Benchmark for Pr5Ni6In11 (Cmmm)

Volume
- calculated, PBE: 21.89 Å³/atom
- calculated, r²SCAN: 21.51 Å³/atom
- measured: 21.25 Å³/atom (diffraction)